Formula; Symmetry; Functional; a [Å]; Lattice constant b [Å]; Lattice parameter c [Å]; experiment
ErBiW2O9; #62; AM05; 32.042; 5.637; 3.910; a = 32.112, b = 5.64, c = 3.958 Å (293 K, diffraction, on the paper's own axes)